Task: estimate the DFT-HSE06 result for GeOTe (P2$_1$/m).
Answer: electronic density of states near the Fermi level (within about 0.2 eV) 0.257 states/eV per atom

Q: What does DFT-PBEsol give for LiAgSO4 (I-4)?
A: The conduction-band effective mass is 0.61 m_0.

Q: What does r2SCAN+D3(BJ) give for ordered Mo$_{0.5}$W$_{0.5}$NbSe$_4$ (Pmm2)?
A: The crystal density is 7.153 g/cc, the average nearest-neighbour interatomic distance is 2.543 Å, the unit-cell edge length a is 3.378 Å, the unit cell dimension b is 12.88 Å, the c is 5.856 Å and the average distance from the Mo site to its 6 nearest neighbors is 2.543 Å.

In experiments on unstrained PtS (tetragonal, B17, P42/mmc), the optical gap is 0.8 eV (polycrystal).
Q: What does rSCAN give for tetragonal PtS (+1.5% (001) biaxial strain, out-of-plane dimension fixed)?
A: The calculated E$_{gap}$ is 0.63 eV.

Q: What does PET-MAD-S 1.6 (machine-learned potential) give for Sn2GeSi5 (P1)?
A: The Hill-averaged shear modulus G$_H$ is 38.67 GPa, the polycrystalline Young's modulus (Hill) is 97.87 GPa, the Γ-point frequency of the computational cell's topmost phonon branch is 454.4 1/cm, the ΔE relative to the Amm2 configuration is 5.805 meV atom⁻¹, the Voigt-Reuss-Hill Poisson ratio ν$_{VRH}$ is 0.265 and the Vickers hardness (empirical model) is 5.840 GPa.

Q: What does optB88-vdW give for IrKS$_2$ (R-3m)?
A: The θ$_D$ from the mean sound velocity is 327.2 K.

Task: estimate the DFT-PBEsol result for Ag$_8$Ti$_5$V (Cmmm) (remark: not the ground state).
Answer: net magnetic moment μ 0.14 μ_B/atom

Q: What does DFT-r2SCAN give for cyclohexasulfur (S) (+1.5% (0001) biaxial strain)?
A: The direction-averaged hole mass m$_h$ (harmonic mean) is 2.852 m_0.

Q: What does MS1 give for ε-Co$_3$N?
A: The electronic density of states near the Fermi level (within about 0.2 eV) is 0.564 states/eV per atom, the spin polarization near the Fermi level is -13.46 % and the maximum local spin moment is 1.130 μB.

Task: estimate the SG4 result for AuBiSn (Fddd) (remark: doubtful: it includes the strain energy of another functional's geometry).
Answer: formation energy per atom -0.10 eV atom⁻¹

Q: What does DFT-HSE06 give for BaCa4Te3Se2 (Cm) (remark: doubtful)?
A: The conduction-band effective mass is 0.37 m_0.

Task: estimate the PET-OMat-S (machine-learned potential) result for AsS (Fm-3m) (4.5 GPa) (remark: doubtful: it includes the strain energy of another functional's geometry).
Answer: enthalpy difference with respect to the C2/c structure 202.9 meV atom⁻¹

Task: estimate the DFT-r2SCAN result for Mg$_2$PbTe$_5$Zn$_2$ (I-4m2).
Answer: formation energy per atom -0.66 eV atom⁻¹

Task: estimate the DFT-r2SCAN result for TaCoIr (Pmmm).
Answer: atomic volume 14.0 Å3/atom

Task: estimate the DFT-r2SCAN result for In$_4$NSb$_3$ (R3m) (4.5 GPa).
Answer: atomic volume 27.7 Å3/atom

Task: estimate the DFT-r2SCAN result for CdGaLiSe$_4$Zn (I-4) (+2.25% (110) biaxial strain).
Answer: calculated E$_{gap}$ 1.84 eV

In the lab, GeO2 (P42/mnm) shows a bulk modulus of 247 GPa (powder, diamond-anvil X-ray diffraction).
Q: What does MACE-MPA-0 (machine-learned potential) give for rutile GeO2 (P42/mnm)?
A: The bulk modulus B$_0$ is 204 GPa.

Task: estimate the SevenNet-l3i5 (machine-learned potential) result for BaCuPSe$_4$ (I-4).
Answer: bulk modulus B$_0$ 26 GPa

Task: estimate the LDA (VWN) result for MoPtTe$_4$ (P-6m2).
Answer: electronic density of states near the Fermi level (within about 0.2 eV) 0.472 states/eV per atom

Q: What does DFT-r2SCAN give for FH$_5$Rb$_2$Sn (I4mm)?
A: The median optical transition energy E$_{med}$ is 8.066 eV.

Q: What does WC give for CoNbPtRu (Pmmm) (+1.5% (001) biaxial strain)?
A: The electronic density of states near the Fermi level (within about 0.2 eV) is 0.789 states/eV per atom and the average Fermi velocity is 3.555 10⁵ m/s.

Task: estimate the PET-OMat-S (machine-learned potential) result for Ni$_2$PtRu$_6$ (P-3m1).
Answer: formation energy per atom 0.12 eV atom⁻¹

Task: estimate the evGW@r2SCAN result for C$_4$H$_{12}$I$_4$N$_2$ (P-1) (9 GPa).
Answer: calculated E$_{gap}$ 3.40 eV

Q: What does DFT-PBEsol give for OSn$_2$ (P4$_2$/mnm)?
A: The atomic volume is 20.5 Å3/atom.

Q: What does DFT-r2SCAN give for TaNb2Ni2Al7 (Cm) (+1% biaxial strain in the (100) plane)?
A: The maximum distance from Al to its first-shell neighbors is 3.023 Å and the out-of-plane strain normal to (100) is -0.547 %.

Q: What does DFT-PBEsol give for FeS$_4$Ti$_2$ (Fd-3m) (2 GPa)?
A: The electronic density of states near the Fermi level (within about 0.4 eV) is 0.854 states/eV per atom and the maximum local spin moment is 2.358 μB.

Task: estimate the LAK result for La$_2$O$_6$SrTi (R-3).
Answer: atomic volume 15.1 Å3/atom

Task: estimate the OFR2 result for CHfN$_3$Ti$_3$ (P4/mmm) (+1.5% uniaxial deformation along [110]).
Answer: electronic density of states near the Fermi level (within about 0.2 eV) 0.394 states/eV per atom

Task: estimate the SevenNet-l3i5 (machine-learned potential) result for Fe$_2$Ni$_7$Pt$_3$ (C2/m).
Answer: atomic volume 12.2 Å3/atom

Q: What does DFT-r2SCAN give for CdAg3 (Cmcm)?
A: The atomic volume is 18.0 Å3/atom.

Task: estimate the DSH result for C$_{20}$H$_{16}$Br$_2$ (P-1).
Answer: calculated min. direct gap 5.734 eV

Q: What does PET-OMat-S (machine-learned potential) give for Al$_4$Co$_2$Pt (R3m) (R3m atomic arrangement with 50% mixed pairs)?
A: The E − E(R-3m order, 100% unlike pairs) is -59.10 meV atom⁻¹.